Calculated properties

[mBJ] ordered ZnGa0.5Al1.5O4 (space group Cm) (remark: doubtful): directionally averaged hole effective mass (harmonic mean) = 1.924 m0
[GGA-PBE] ordered MgS0.5Se0.5 (space group P3m1): directionally averaged hole effective mass (harmonic mean) = 0.652 m0
[GGA-PBE] ordered Ge0.125Si0.875C (space group P3m1): directionally averaged hole effective mass (harmonic mean) = 0.623 m0
[modified Tersoff (force field)] BC8 silicon: polycrystalline transverse sound velocity = 2.735 km/s, Debye temperature from elastic wave velocities = 351.3 K; vs observed: Debye temperature = 517 K (polycrystal, calorimetric, low-temperature heat capacity); Si (cubic, Fd-3m): transverse speed of sound = 5.344 km/s (0 K)
[r2SCAN meta-GGA] ordered GeSe0.5Te0.5, nanosheet, in-plane εxx = εyy = +0.5%: directionally averaged hole effective mass (harmonic mean) = 0.159 m0
[HSE06 hybrid DFT] Ba2TiSnO6 (space group P4/mmm), +1.5% equibiaxial strain in (001): calculated electronic band gap = 3.3 eV
[GGA-PBEsol] MnFePdCo (space group P4mm): N(E) within ~0.2 eV of EF = 0.767 states/eV per atom, mean carrier speed at the Fermi energy = 2.927 10⁵ m/s, spin polarisation of the electronic states near the Fermi level = -49.89 %, maximum local spin moment = 3.337 μB
[GGA-PBE] ordered LuIn0.5Ga0.5O3 (space group P-6m2): bulk modulus B = 158 GPa